Relaxed structures from a DFT study of interstitial Pd in PbTiO3 (P4mm)

They can include metastable forms and reference structures, such as a clean host or a free molecule. Learned potentials proposed many of the starting structures, and made any amorphous part.

A periodic cell (O36Pb12PdTi12, charge +3, net moment 1 μB), relaxed in HSE06 with forces of up to 0.21 eV/Å left:
61
Lattice="7.6846 -3.8423 4.4826 3.8423 7.6846 -4.4826 -3.8423 7.6846 4.4826" pbc="T T T"
O 3.816 5.743 -2.873
Ti 5.756 5.635 -2.577
O 5.751 5.683 -0.752
Pd 5.764 7.678 -0.671
O 1.889 5.855 -0.641
O 1.898 9.455 -0.604
O 1.882 1.971 -0.463
Pb 11.447 3.847 0.081
Pb 0.062 3.914 0.113
Pb 3.885 3.932 0.073
Pb 7.684 3.877 0.064
Pb 3.894 11.429 0.101
Pb 3.313 7.663 0.178
O 5.78 7.68 1.382
O -0.004 1.917 1.634
O 7.683 1.936 1.637
O 3.837 1.966 1.612
O 9.612 3.835 1.62
O 5.77 3.893 1.625
O 7.734 5.799 1.626
O 5.738 0.006 1.664
O 1.898 3.891 1.689
O 3.792 5.813 1.681
O 3.796 9.542 1.68
O 1.907 11.48 1.675
O 1.931 0.003 1.785
O -0.026 5.776 1.802
O 1.816 7.682 1.783
O -0.05 9.612 1.771
Ti 1.933 2.035 1.95
Ti 5.776 1.949 2.046
Ti 9.585 1.917 2.099
Ti 9.619 5.699 2.142
Ti 5.775 5.78 2.05
Ti 5.765 9.569 2.089
Ti 1.869 9.622 2.22
Ti 1.887 5.749 2.255
Ti -1.902 5.811 2.328
Ti -1.947 9.631 2.281
O 5.755 -1.848 3.83
O 5.777 1.907 3.796
O 1.935 1.999 3.762
O 5.794 5.851 3.764
O 5.768 9.459 3.798
O 1.905 9.648 3.935
O 1.937 5.716 3.97
O -1.935 5.779 4.062
Pb 4.386 0.056 4.631
Pb 7.584 7.621 4.573
Pb 0.075 7.691 4.596
Pb 3.865 7.661 4.601
Pb 3.865 3.829 4.661
Pb 7.513 3.859 4.674
O -0.001 5.717 6.106
O 3.902 1.874 6.198
O 1.928 3.788 6.17
O 3.848 5.751 6.207
O 5.732 7.675 6.214
O 5.84 0.011 6.259
O 5.738 3.85 6.311
Ti 1.92 5.763 6.568

A periodic cell (O36Pb12PdTi12, charge +4), relaxed in DD-RSH-CAM with forces of up to 0.12 eV/Å left:
61
Lattice="7.6846 -3.8423 4.4826 3.8423 7.6846 -4.4826 -3.8423 7.6846 4.4826" pbc="T T T"
O 3.823 5.748 -2.89
Ti 5.758 5.638 -2.571
O 5.744 5.701 -0.75
O 1.991 5.979 -0.643
Pd 5.751 7.678 -0.634
O 1.994 9.331 -0.63
O 1.88 1.967 -0.461
Pb 11.467 3.834 0.065
Pb 0.051 3.904 0.119
Pb 3.884 3.919 0.083
Pb 7.671 3.864 0.086
Pb 3.891 11.44 0.12
Pb 3.332 7.665 0.245
O 5.777 7.676 1.374
O 5.731 0.008 1.637
O -0.002 1.925 1.612
O 3.831 1.96 1.609
O 9.623 3.837 1.57
O 5.756 3.885 1.645
O 7.742 5.801 1.625
O 3.792 5.855 1.64
O 3.795 9.499 1.64
O 7.688 1.944 1.687
O 1.906 3.893 1.701
O 1.82 7.682 1.739
O 1.915 11.475 1.689
O 1.916 0.003 1.841
O -0.03 5.779 1.803
O -0.052 9.595 1.774
Ti 1.939 2.03 1.953
Ti 5.782 5.762 2.046
Ti 5.762 1.924 2.06
Ti 9.604 1.94 2.105
Ti 9.649 5.667 2.12
Ti 5.768 9.584 2.079
Ti 1.873 5.74 2.244
Ti 1.851 9.631 2.215
Ti -1.9 5.815 2.321
Ti -1.955 9.64 2.295
O 5.79 5.865 3.744
O 5.706 -1.759 3.826
O 5.711 1.814 3.799
O 1.922 1.978 3.761
O 5.771 9.445 3.775
O 1.936 5.722 3.945
O 1.904 9.64 3.918
O -1.939 5.779 4.046
Pb 7.565 7.63 4.592
Pb 0.07 7.693 4.594
Pb 3.881 7.672 4.63
Pb 4.368 0.044 4.673
Pb 3.86 3.837 4.687
Pb 7.51 3.865 4.683
O -0.005 5.724 6.099
O 5.83 0.002 6.229
O 3.897 1.857 6.179
O 1.919 3.793 6.186
O 3.841 5.759 6.232
O 5.751 7.691 6.246
O 5.729 3.848 6.325
Ti 1.907 5.791 6.573

A periodic cell (O36Pb12PdTi12, charge +3, net moment 1 μB), relaxed in DD-RSH-CAM:
61
Lattice="7.6846 -3.8423 4.4826 3.8423 7.6846 -4.4826 -3.8423 7.6846 4.4826" pbc="T T T"
O 3.839 5.719 -2.589
Pd 3.843 7.683 -2.525
Ti 5.852 5.676 -2.252
O 1.841 1.855 -0.661
O 5.875 5.636 -0.546
O 1.82 5.651 -0.521
O 1.809 9.712 -0.526
Pb 0.013 3.797 0.148
Pb 7.69 3.819 0.143
Pb -0.003 7.686 0.123
Pb 7.695 7.681 0.109
Pb 3.837 11.527 0.102
Pb -0.016 11.573 0.118
Pb 3.873 3.842 0.154
Pb 3.832 7.653 0.349
O 3.846 5.782 1.646
O 1.952 7.682 1.636
O 5.741 7.67 1.613
O 3.838 9.58 1.59
O 5.768 0.018 1.663
O 3.849 1.913 1.741
O 7.682 1.911 1.718
O 5.761 3.829 1.724
O 0.005 5.769 1.722
O 7.688 5.767 1.716
O -0.003 9.6 1.706
O 1.94 11.532 1.697
O 1.937 3.84 1.769
O 1.964 0.002 1.901
O 0.004 1.961 1.911
O 9.563 3.84 1.906
Ti 5.769 9.61 2.024
Ti 5.792 5.727 2.143
Ti 1.885 9.627 2.113
Ti 5.773 1.913 2.19
Ti 1.886 5.754 2.153
Ti 9.512 1.83 2.258
Ti 2.018 2.001 2.273
Ti 9.517 5.847 2.254
O 5.836 9.676 3.743
O 5.838 -1.972 3.796
O -2.001 5.843 3.817
O 1.947 9.601 3.821
O 5.795 1.883 3.901
O 1.93 5.829 3.865
O 5.785 5.788 3.852
O 2.016 1.986 3.983
Pb 3.874 3.887 4.525
Pb -0.023 7.715 4.605
Pb 3.804 7.697 4.59
O 5.754 -0.004 6.205
O 3.851 1.948 6.159
O 5.716 3.849 6.178
O 1.953 3.861 6.154
O 3.842 5.739 6.158
O -0.003 5.772 6.165
O 5.752 7.692 6.188
Ti 5.796 1.908 6.585
Ti 1.902 5.813 6.563
Ti 5.792 5.793 6.59
Pb 3.815 3.846 8.117

A periodic cell (O36Pb12PdTi12, charge +2), relaxed in DD-RSH-CAM:
61
Lattice="7.6846 -3.8423 4.4826 3.8423 7.6846 -4.4826 -3.8423 7.6846 4.4826" pbc="T T T"
O 3.844 5.707 -2.634
Pd 3.842 7.68 -2.63
Ti 5.834 5.686 -2.267
O 1.88 1.895 -0.698
O 1.836 5.66 -0.564
O 5.857 5.664 -0.561
O 1.839 9.689 -0.548
Pb 0.022 3.814 0.136
Pb 7.687 3.842 0.143
Pb 0.018 7.68 0.148
Pb 7.672 7.68 0.135
Pb 3.844 11.508 0.131
Pb 0.012 11.575 0.107
Pb 3.868 3.856 0.182
Pb 3.819 7.649 0.331
O 5.754 0.02 1.646
O 3.843 1.929 1.733
O 7.679 1.901 1.7
O 5.775 3.836 1.735
O 0.01 5.743 1.707
O 7.687 5.762 1.719
O 1.908 7.679 1.746
O 5.772 7.668 1.707
O 0.009 9.623 1.691
O 3.832 9.605 1.701
O 1.933 11.533 1.704
O 1.975 0.004 1.844
O 1.924 3.839 1.761
O 3.841 5.752 1.762
O 0.003 1.968 1.857
O 9.551 3.841 1.859
Ti 5.75 9.59 2.082
Ti 9.527 1.848 2.216
Ti 5.772 1.921 2.172
Ti 5.781 5.741 2.194
Ti 1.899 5.758 2.204
Ti 9.53 5.831 2.233
Ti 1.9 9.622 2.163
Ti 1.995 1.992 2.253
O 5.814 -1.957 3.77
O -1.969 5.81 3.805
O 5.833 9.672 3.794
O 5.799 1.882 3.883
O 1.892 5.781 3.916
O 5.811 5.771 3.904
O 1.908 9.639 3.873
O 1.986 1.967 3.961
Pb 3.863 3.854 4.538
Pb -0.035 7.721 4.601
Pb 3.812 7.699 4.596
O 1.949 3.852 6.146
O 3.844 5.749 6.135
O 5.75 7.699 6.148
O 5.748 -0.012 6.182
O 3.854 1.945 6.15
O 5.746 3.845 6.162
O -0.011 5.764 6.153
Ti 1.891 5.812 6.538
Ti 5.803 1.894 6.575
Ti 5.811 5.806 6.55
Pb 3.837 3.882 8.073

A periodic cell (O36Pb12PdTi12, charge +1, net moment 1 μB), relaxed in DD-RSH-CAM with forces of up to 0.14 eV/Å left:
61
Lattice="7.6846 -3.8423 4.4826 3.8423 7.6846 -4.4826 -3.8423 7.6846 4.4826" pbc="T T T"
Pb 3.802 7.685 -4.373
O 3.818 5.725 -2.846
Ti 5.78 5.792 -2.425
Pb 3.824 3.885 -0.784
O 1.994 1.99 -0.681
O 1.955 5.694 -0.717
O 5.689 5.724 -0.703
O 1.937 9.586 -0.632
Pb 0.004 11.521 0.043
Pb -0.015 3.842 0.141
Pb 7.646 3.864 0.127
Pb -0.029 7.671 0.114
Pb 3.844 7.669 0.14
Pb 7.692 7.703 0.148
Pb 3.851 11.513 0.127
O 1.852 -0.017 1.637
O 7.677 1.866 1.63
O 9.559 3.837 1.644
O -0.01 9.636 1.649
O 5.795 -0.024 1.667
O -0.038 1.854 1.656
O -0.024 5.802 1.677
O 7.689 5.811 1.678
O 1.859 7.691 1.673
O 5.787 7.698 1.702
O 3.832 9.576 1.7
O 1.887 11.522 1.662
O 3.827 1.722 1.837
O 1.717 3.834 1.838
O 5.935 3.843 1.816
O 3.828 5.931 1.831
Pd 3.827 3.825 1.94
Ti 9.555 1.939 2.045
Ti 9.598 5.761 2.139
Ti 1.929 9.575 2.087
Ti 1.849 1.868 2.175
Ti 5.796 1.861 2.171
Ti 1.858 5.804 2.191
Ti 5.803 5.807 2.195
Ti 5.739 9.588 2.175
O 1.837 9.654 3.804
O 5.737 -1.893 3.855
O 1.818 1.835 3.877
O 5.843 1.839 3.873
O -1.885 5.753 3.882
O 1.835 5.82 3.893
O 5.818 5.808 3.899
O 5.736 9.591 3.885
Pb 3.825 7.648 4.594
Pb -0.005 7.712 4.602
Pb 3.813 3.813 4.796
O 5.778 7.669 6.126
O 5.785 0.003 6.19
O 3.841 1.917 6.207
O 1.896 3.831 6.194
O 5.759 3.836 6.172
O 3.83 5.746 6.173
O -0.011 5.779 6.168
Ti 5.745 5.748 6.569
Ti 1.892 5.777 6.63
Ti 5.779 1.903 6.654

A periodic cell (O36Pb12PdTi12), relaxed in DD-RSH-CAM with forces of up to 0.31 eV/Å left:
61
Lattice="7.6846 -3.8423 4.4826 3.8423 7.6846 -4.4826 -3.8423 7.6846 4.4826" pbc="T T T"
Pb 3.804 7.715 -4.414
O 3.821 5.763 -2.871
Ti 5.753 5.766 -2.505
O 5.762 5.536 -0.781
O 1.877 5.739 -0.723
O 1.858 2.04 -0.64
O 1.898 9.548 -0.598
Pd 5.787 7.637 -0.51
Pb 0.15 3.87 0.145
Pb 3.873 3.924 0.117
Pb 7.652 3.93 0.073
Pb 3.321 7.648 0.139
Pb 3.867 11.434 0.143
Pb -0.013 11.5 0.114
Pb -0.167 7.672 0.205
O 1.919 0.019 1.391
O 5.746 0.016 1.645
O 3.835 1.935 1.624
O 7.678 1.937 1.596
O 5.764 3.882 1.622
O 1.897 11.497 1.614
O -0.005 1.908 1.652
O 1.891 3.865 1.655
O 9.622 3.859 1.691
O 3.792 5.757 1.748
O 7.712 5.771 1.681
O -0.027 9.625 1.72
O 3.798 9.587 1.732
O -0.011 5.75 1.766
O 1.836 7.676 1.877
Ti 9.589 1.933 2.031
Ti 5.78 1.979 2.014
O 5.734 7.674 2.046
Ti 1.918 1.906 2.052
Ti 9.594 5.741 2.163
Ti 5.776 5.813 2.194
Ti 5.762 9.534 2.211
Ti 1.893 9.655 2.206
Ti 1.899 5.727 2.262
Ti -1.924 5.756 2.261
O 5.805 1.992 3.748
O 5.754 -1.91 3.76
O 1.944 2.087 3.775
O 5.814 5.644 3.903
O 1.907 9.722 3.918
O 5.756 9.661 3.919
O -1.94 5.722 3.962
O 1.93 5.67 3.97
Pb 4.42 0.034 4.458
Pb 3.808 3.768 4.648
Pb 0.011 7.707 4.571
Pb 3.853 7.691 4.59
O -0.004 5.762 6.098
O 3.84 5.754 6.131
O 5.724 7.686 6.097
O 3.874 1.907 6.228
O 1.912 3.814 6.158
O 5.818 -0.006 6.278
O 5.77 3.832 6.254
Ti 1.923 5.74 6.507
Ti 5.742 5.793 6.618

A periodic cell (O36Pb12PdTi12, charge +3, net moment 1 μB), relaxed in DD-RSH-CAM with forces of up to 0.19 eV/Å left:
61
Lattice="7.6846 -3.8423 4.4826 3.8423 7.6846 -4.4826 -3.8423 7.6846 4.4826" pbc="T T T"
Pb 3.764 7.686 -4.38
O 3.813 5.741 -2.875
Ti 5.756 5.639 -2.586
O 5.752 5.711 -0.773
O 1.901 5.866 -0.653
Pd 5.762 7.678 -0.68
O 1.911 9.439 -0.618
O 1.878 1.981 -0.465
Pb 0.06 3.915 0.133
Pb 3.89 3.933 0.083
Pb 7.683 3.877 0.079
Pb 3.9 11.427 0.115
Pb -0.178 7.702 0.217
Pb 3.302 7.663 0.182
O 5.786 7.679 1.374
O -0.006 1.925 1.631
O 7.685 1.936 1.636
O 3.839 1.97 1.606
O 9.618 3.835 1.621
O 5.771 3.895 1.619
O 7.739 5.799 1.623
O 5.735 0.005 1.654
O 1.894 3.89 1.691
O 3.795 5.815 1.676
O 3.798 9.54 1.677
O 1.906 11.481 1.679
O 1.931 0.006 1.795
O -0.031 5.777 1.813
O 1.824 7.682 1.77
O -0.056 9.607 1.777
Ti 1.936 2.031 1.94
Ti 5.775 1.949 2.042
Ti 9.584 1.922 2.1
Ti 9.62 5.696 2.141
Ti 5.779 5.786 2.05
Ti 5.764 9.561 2.089
Ti 1.89 5.746 2.249
Ti 1.87 9.626 2.214
Ti -1.906 5.808 2.34
Ti -1.952 9.632 2.29
O 1.933 1.968 3.741
O 5.798 5.854 3.749
O 5.741 -1.842 3.815
O 5.765 1.898 3.777
O 5.77 9.457 3.786
O 1.905 9.645 3.919
O 1.939 5.72 3.954
O -1.937 5.774 4.064
Pb 4.399 0.06 4.643
Pb 7.573 7.621 4.592
Pb 0.079 7.691 4.61
Pb 3.865 7.661 4.617
Pb 3.864 3.83 4.683
O 0.001 5.714 6.098
O 3.905 1.874 6.202
O 1.93 3.785 6.167
O 3.846 5.749 6.211
O 5.73 7.675 6.223
O 5.833 0.012 6.259
O 5.739 3.848 6.326
Ti 1.915 5.765 6.567

A periodic cell (O36Pb12PdTi12, charge +2), relaxed in HSE06 with forces of up to 0.14 eV/Å left:
61
Lattice="7.6846 -3.8423 4.4826 3.8423 7.6846 -4.4826 -3.8423 7.6846 4.4826" pbc="T T T"
Pb 3.812 7.697 -4.379
O 3.845 5.753 -2.822
Ti 5.812 5.806 -2.407
Pb 3.843 3.879 -0.883
O 1.986 1.982 -0.662
O 1.966 5.732 -0.686
O 5.729 5.744 -0.675
O 1.955 9.571 -0.587
Pb 0.002 3.84 0.122
Pb 7.652 3.874 0.096
Pb -0.015 7.68 0.123
Pb 3.861 7.66 0.115
Pb 0.019 11.539 0.062
Pb 3.862 11.52 0.137
Pb 7.708 7.701 0.157
O 9.593 3.861 1.649
O 1.908 0.014 1.66
O 5.777 0.005 1.7
O -0.005 1.903 1.694
O 7.675 1.921 1.671
O 0.001 5.76 1.714
O 7.686 5.771 1.729
O 1.906 7.675 1.694
O 0.011 9.626 1.673
O 3.852 9.584 1.707
O 1.908 11.532 1.684
O 3.843 1.854 1.839
O 1.855 3.843 1.848
Pd 3.842 3.837 1.844
O 5.827 3.846 1.834
O 3.845 5.82 1.843
O 5.769 7.681 1.756
Ti 9.578 1.97 2.067
Ti 1.961 9.581 2.098
Ti 5.831 1.845 2.213
Ti 1.844 1.85 2.213
Ti 1.847 5.83 2.228
Ti 5.835 5.832 2.248
Ti 9.615 5.763 2.173
Ti 5.74 9.602 2.203
O 1.878 9.649 3.824
O 5.751 -1.888 3.889
O 1.841 1.826 3.927
O 5.851 1.829 3.931
O -1.875 5.769 3.916
O 1.844 5.839 3.941
O 5.737 9.621 3.927
O 5.824 5.807 3.967
Pb 0.013 7.732 4.571
Pb 3.843 7.665 4.598
Pb 3.821 3.806 4.79
O 5.772 -0.007 6.219
O 3.84 1.906 6.247
O 1.91 3.839 6.231
O 5.771 3.826 6.196
O 0.009 5.782 6.174
O 3.833 5.762 6.19
O 5.784 7.693 6.153
Ti 5.751 5.748 6.578
Ti 5.779 1.898 6.676
Ti 1.901 5.78 6.65

A periodic cell (O36Pb12PdTi12, charge +2), relaxed in DD-RSH-CAM:
61
Lattice="7.6846 -3.8423 4.4826 3.8423 7.6846 -4.4826 -3.8423 7.6846 4.4826" pbc="T T T"
Pb 3.81 7.699 -4.369
O 3.844 5.749 -2.832
Ti 5.811 5.804 -2.419
Pb 3.839 3.882 -0.896
O 1.991 1.986 -0.687
O 1.971 5.727 -0.71
O 5.724 5.737 -0.702
O 1.956 9.566 -0.597
Pb 0.001 3.842 0.144
Pb 7.648 3.88 0.12
Pb -0.015 7.679 0.136
Pb 3.868 7.655 0.134
Pb 0.018 11.539 0.055
Pb 3.864 11.522 0.144
Pb 7.709 7.697 0.186
O 9.595 3.863 1.647
O 1.909 0.014 1.662
O 5.776 0.006 1.706
O -0.006 1.901 1.699
O 7.673 1.923 1.673
O 0.002 5.762 1.717
O 7.685 5.772 1.737
O 1.907 7.672 1.696
O 0.011 9.629 1.667
O 3.853 9.585 1.705
O 1.905 11.529 1.676
O 3.844 1.864 1.847
O 5.817 3.847 1.846
O 5.766 7.681 1.763
O 1.867 3.84 1.856
Pd 3.842 3.838 1.852
O 3.846 5.81 1.855
Ti 9.576 1.971 2.058
Ti 1.96 9.578 2.088
Ti 1.842 1.847 2.212
Ti 5.835 1.844 2.218
Ti 1.845 5.829 2.228
Ti 9.614 5.764 2.175
Ti 5.741 9.601 2.206
Ti 5.837 5.834 2.255
O 1.874 9.652 3.801
O 5.75 -1.887 3.875
O 1.837 1.817 3.915
O 5.855 1.823 3.923
O -1.874 5.771 3.906
O 1.84 5.846 3.93
O 5.733 9.625 3.918
O 5.828 5.81 3.962
Pb 0.015 7.731 4.588
Pb 3.843 7.665 4.617
Pb 3.817 3.808 4.816
O 5.79 7.695 6.148
O 5.774 -0.005 6.219
O 3.841 1.91 6.247
O 1.908 3.837 6.23
O 5.771 3.826 6.191
O 0.01 5.78 6.172
O 3.832 5.763 6.188
Ti 5.75 5.749 6.567
Ti 1.901 5.78 6.648
Ti 5.781 1.9 6.679

A periodic cell (O36Pb12PdTi12, charge +1, atomic moments summing to 1 μB), relaxed in r2SCAN:
61
Lattice="7.6846 -3.8423 4.4826 3.8423 7.6846 -4.4826 -3.8423 7.6846 4.4826" pbc="T T T"
O 3.826 5.55 -2.645
Pd 3.826 7.664 -2.558
Ti 5.792 5.708 -2.319
O 1.858 1.896 -0.645
O 1.825 5.688 -0.564
O 5.834 5.689 -0.565
O 1.841 9.653 -0.545
Pb -0.001 3.83 0.077
Pb 7.668 3.842 0.076
Pb 3.849 3.858 0.097
Pb 0.005 7.668 0.083
Pb 7.656 7.671 0.066
Pb -0.006 11.55 0.058
Pb 3.828 11.49 0.065
Pb 3.813 7.654 0.271
O 5.712 0 1.643
O 7.649 1.853 1.652
O 3.846 1.97 1.676
O 5.787 3.844 1.709
O 1.943 3.853 1.699
O -0.007 5.731 1.703
O 3.841 5.753 1.728
O 7.662 5.801 1.675
O 1.892 7.673 1.72
O 5.761 7.676 1.697
O -0.009 9.622 1.69
O 3.83 9.589 1.697
O 1.953 11.505 1.666
O 2.104 0.001 1.812
O -0.016 2.096 1.826
O 9.389 3.835 1.835
Ti 5.756 1.92 2.131
Ti 1.893 9.62 2.141
Ti 5.748 9.592 2.089
Ti 9.536 1.872 2.164
Ti 1.958 1.962 2.188
Ti 1.898 5.743 2.17
Ti 5.778 5.742 2.168
Ti 9.545 5.799 2.185
O 5.784 -1.977 3.819
O 5.78 1.902 3.895
O 1.966 1.958 3.944
O -1.998 5.803 3.858
O 1.899 5.751 3.931
O 5.799 5.753 3.93
O 1.897 9.635 3.9
O 5.828 9.665 3.858
Pb 3.848 3.837 4.5
Pb -0.035 7.707 4.544
Pb 3.801 7.683 4.544
O 3.835 1.943 6.137
O 1.928 3.831 6.135
O -0.012 5.71 6.11
O 3.82 5.734 6.127
O 5.694 7.671 6.117
O 5.701 0.003 6.155
O 5.739 3.838 6.157
Ti 1.871 5.786 6.526
Ti 5.781 5.795 6.544
Ti 5.774 1.89 6.571
Pb 3.824 3.884 8.184
